First-principles data

With DFT-HSE06, we obtain for triclinic In8Ge6O21(BO3)(PO4) [No. 1] a computed electronic band gap of 3.29 eV. With r²SCANh, we obtain for thoreaulite (SnTa2O6) a computed electronic band gap of 3.03 eV. With HSE06+D3, we obtain for NdTiO2N [P212121] (remark: 4f levels left out) a computed electronic band gap of 2.83 eV. With DFT-HSE06, we obtain for monoclinic ThZr4Ti2TcSe16 [No. 12] a computed electronic band gap of 0.75 eV. With DFT-HSE06, we obtain for cubic Ba2CdSeO6 [No. 225] a computed electronic band gap of 1.65 eV. With DFT-HSE06, we obtain for Ba4LaSbSe4 [I4/m] a computed electronic band gap of 1.33 eV. Experimentally, BeAl2O4 (Pnma) has a band gap of 9.0 eV (approximate value). Calculations on cubic BeAl2O4 (beryllium aluminate) [No. 227] with DFT-HSE06 yield a computed electronic band gap of 8.70 eV. Calculations on triclinic Hf2ON2 [No. 1] with DFT-HSE06 yield a computed electronic band gap of 3.07 eV. With r²SCAN+U, we obtain for tetragonal Ni18ThO20 [No. 129] a computed electronic band gap of 1.66 eV. Calculations on monoclinic La6AgSb5 [No. 12] with DFT-r2SCAN yield a computed electronic band gap of 0.00 eV. With DFT-r2SCAN, we obtain for monoclinic TaNb8Te [No. 14] a computed electronic band gap of 0.00 eV. Calculations on monoclinic NaCaZrTaO6 [No. 4] with DFT-HSE06 yield a computed electronic band gap of 5.23 eV. Experimentally, CuInTe2 (I-42d) has a band gap of 1.06 eV. With DFT-HSE06, we obtain for tetragonal CuInTe2 (copper indium telluride) [No. 122] a computed electronic band gap of 0.97 eV. Calculations on tetragonal La2MgAl2O7 [No. 113] with DFT-r2SCAN yield a computed electronic band gap of 4.91 eV. With r²SCAN+rVV10, we obtain for monoclinic CuInZr2S6 [No. 11] a computed electronic band gap of 0.93 eV. With DD-r²SCANH with spin-orbit coupling, we obtain for triclinic Zn2Sn3Ta2O13 [No. 2] a computed electronic band gap of 5.00 eV. Calculations on orthorhombic ZnBe2S3 [No. 36] with DFT-HSE06 yield a computed electronic band gap of 4.75 eV. Calculations on rhombohedral ordered GeTe0.75S0.25 [No. 160] with DFT-HSE06 yield a computed electronic band gap of 0.49 eV. Calculations on monoclinic TiSi2O6 [No. 5] with DFT-HSE06 yield a computed electronic band gap of 6.13 eV. Calculations on cubic Mg32OTe31 [No. 215] with DFT-HSE06 yield a computed electronic band gap of 2.56 eV. Calculations on triclinic Lu5MgAl5SiO18 [No. 2] with DFT-r2SCAN yield a computed electronic band gap of 6.33 eV. Calculations on tetragonal FeGaAlSe4 [No. 82] with DFT-HSE06 yield a computed electronic band gap of 2.39 eV. With DFT-r2SCAN, we obtain for trigonal W4Si11N20 [No. 164] a computed electronic band gap of 2.21 eV. With r²SCAN+U+rVV10, we obtain for orthorhombic BaNiO2 [No. 63] a computed electronic band gap of 1.64 eV.